Calculated properties

crystal	symmetry	case	experimental value	functional	remark	result
V2RhC	P63/mmc	-	-	PBEsol+DMFT	-	maximum long-time d-shell magnetic moment in the paramagnetic phase 0.141 Bohr magnetons; largest unscreened (instantaneous) d-shell local moment 1.771 Bohr magnetons; quasiparticle mass enhancement 1/Z 1.195
V2Pd	P4/nmm	(100) surface, 7.4 Å film	-	LDA	-	calculated energy band gap 0.00 eV
(10-10) Sr1 Te1 surface	P6_3/mmc, #194	4.0 Å thick	Sr1 Te1 (Fm-3m): electron affinity 2.4 eV (temperature dependence of conductivity and thermionic emission)	r²SCAN	-	E_vac − E_CBM 2.53 eV
Hf1 Mg1 Pt2 Sb2	Fdd2, #43	neutral Mg on the Pt site (Mg_Pt), vs. pure elements, 24 atoms/cell	-	rev-vdW-DF2	doubtful: it includes the strain energy of another functional's geometry	defect formation enthalpy ΔH_f 4.15 eV